Calculated properties

We ran r²SCAN on the Mn-Cu-Au compound Mn2Cu5Au5 (C2/m) and found that its maximum local spin magnetic moment μ_spin within a sphere is 4.16 Bohr magnetons.
When Ag3Cd2RuO6 (silver cadmium ruthenium oxide) (C2/m) is calculated with r²SCAN, the maximum local spin magnetic moment μ_spin within a sphere is 1.59 Bohr magnetons.
We ran r²SCAN+U on Mg14CoAlO16 (magnesium cobalt aluminum oxide) (P4/mmm) and found that its maximum local spin magnetic moment μ_spin within a sphere is 1.80 Bohr magnetons.
We ran r²SCAN on Ce2Mn3Cu9P7 (P-6) and found that its maximum local spin magnetic moment μ_spin within a sphere is 3.91 Bohr magnetons.
We ran r²SCAN+U on CaY2MoO6 (calcium yttrium molybdenum oxide) (P1) and found that its maximum local spin magnetic moment μ_spin within a sphere is 1.11 Bohr magnetons.
We ran r²SCAN on InHfRuO6 (indium hafnium ruthenium oxide) (P42nm) and found that its maximum local spin magnetic moment μ_spin within a sphere is 1.59 Bohr magnetons and its ΔE (lowest non-altermagnetic order minus lowest altermagnetic order) is -20 meV per magnetic atom.
When TiFe6Ge6 (P6/mmm) is calculated with r²SCAN, the maximum local spin magnetic moment μ_spin within a sphere is 2.51 Bohr magnetons and the ΔE (lowest non-altermagnetic order minus lowest altermagnetic order) is -306 meV per magnetic atom. As measured, TiFe6Ge6 (P6/mmm) has an ordered moment of 1.68 μB (for Fe, 2 K, powder neutron diffraction).
When AuV2O6 (gold vanadium oxide) (P-1) is calculated with r²SCAN+U, the maximum local spin magnetic moment μ_spin within a sphere is 0.37 Bohr magnetons.
When the Hf-Zr-Fe compound HfZr2Fe3 (P4/mmm) is calculated with r²SCAN, the maximum local spin magnetic moment μ_spin within a sphere is 1.38 Bohr magnetons.
When La2CoAuN (lanthanum cobalt gold nitride) (P4/mmm) is calculated with r²SCAN, the maximum local spin magnetic moment μ_spin within a sphere is 1.50 Bohr magnetons.
We ran r²SCAN on Sc2Cr3Si4 (P41212) and found that its maximum local spin magnetic moment μ_spin within a sphere is 2.23 Bohr magnetons, its average spin splitting in the highest 1 eV of occupied states is 0.026 eV, its avg. spin splitting (CBM to CBM + 1 eV) is 0.027 eV and its maximum current spin polarization is 34 %.
When C4H12Co2N2O8P2 (P-1) is calculated with r²SCAN+U+rVV10, the maximum local spin magnetic moment μ_spin within a sphere is 2.50 Bohr magnetons.
We ran r²SCAN on MnAgAu4Al2 (R-3m) and found that its maximum local spin magnetic moment μ_spin within a sphere is 4.04 Bohr magnetons.
When TlPuVCl6 (P-31c) is calculated with r²SCAN+U, the maximum local spin magnetic moment μ_spin within a sphere is 4.72 Bohr magnetons.
When Zn2NiF6 (zinc nickel fluoride) (C2/m) is calculated with r²SCAN+U, the maximum local spin magnetic moment μ_spin within a sphere is 1.74 Bohr magnetons.
When Sc2HfFe (Cmcm) is calculated with r²SCAN, the maximum local spin magnetic moment μ_spin within a sphere is 1.86 Bohr magnetons.
When the Ti-Mn-Pt compound TiMn2Pt8 (C2/m) is calculated with r²SCAN, the maximum local spin magnetic moment μ_spin within a sphere is 4.00 Bohr magnetons.
When Cu3ZnCr4O12 (copper zinc chromium oxide) (Im-3) is calculated with r²SCAN+U, the maximum local spin magnetic moment μ_spin within a sphere is 2.07 Bohr magnetons and the ΔE (lowest non-altermagnetic order minus lowest altermagnetic order) is -13 meV per magnetic atom.
When Sr2Ca4La (P3m1) is calculated with r²SCAN, the maximum local spin magnetic moment μ_spin within a sphere is 0.27 Bohr magnetons.
We ran r²SCAN+rVV10 on Rb2GdYS4 (rubidium gadolinium yttrium sulfide) (P-3m1) and found that its maximum local spin magnetic moment μ_spin within a sphere is 6.97 Bohr magnetons.
We ran r²SCAN on HfFe4Zn8 (I4/mmm) and found that its maximum local spin magnetic moment μ_spin within a sphere is 2.65 Bohr magnetons, its average spin splitting in the highest 1 eV of occupied states is 0.116 eV, its avg. spin splitting (CBM to CBM + 1 eV) is 0.094 eV and its ΔE (lowest non-altermagnetic order minus lowest altermagnetic order) is 4.1 meV per magnetic atom.
When KGdHgSe3 (Cmcm) is calculated with r²SCAN+rVV10, the maximum local spin magnetic moment μ_spin within a sphere is 6.98 Bohr magnetons and the ΔE (lowest non-altermagnetic order minus lowest altermagnetic order) is -1.0 meV per magnetic atom.
We ran r²SCAN+U on Na3Fe(AsO4)(BO3) (P21/m) and found that its maximum local spin magnetic moment μ_spin within a sphere is 3.98 Bohr magnetons.
We ran r²SCAN+U+rVV10 on RbNaCoBr4 (rubidium sodium cobalt bromide) (P21/m) and found that its maximum local spin magnetic moment μ_spin within a sphere is 2.58 Bohr magnetons.
We ran r²SCAN on the Hf-Ta-Mn compound HfTaMn4 (P-3m1) and found that its maximum local spin magnetic moment μ_spin within a sphere is 3.02 Bohr magnetons.
We ran r²SCAN on Na3Sc3RhO8 (sodium scandium rhodium oxide) (R-3m) and found that its maximum local spin magnetic moment μ_spin within a sphere is 0.58 Bohr magnetons.
When MoCr2MnB4 (molybdenum chromium manganese boride) (Pmm2) is calculated with r²SCAN, the maximum local spin magnetic moment μ_spin within a sphere is 2.38 Bohr magnetons.
We ran r²SCAN+U+rVV10 on CaMnBr4 (calcium manganese bromide) (C2/m) and found that its maximum local spin magnetic moment μ_spin within a sphere is 4.57 Bohr magnetons.
We ran r²SCAN on CaMnRhAs2 (I-4m2) and found that its maximum local spin magnetic moment μ_spin within a sphere is 3.62 Bohr magnetons.
We ran r²SCAN on ordered Zr0.5Ti0.5Mn2 (C2/m) and found that its maximum local spin magnetic moment μ_spin within a sphere is 3.31 Bohr magnetons.
We ran r²SCAN on LiIrF6 (lithium iridium fluoride) (R-3) and found that its maximum local spin magnetic moment μ_spin within a sphere is 0.90 Bohr magnetons.
When the Ni-Pt-In compound Ni2Pt9In (P4/mmm) is calculated with r²SCAN, the maximum local spin magnetic moment μ_spin within a sphere is 1.04 Bohr magnetons.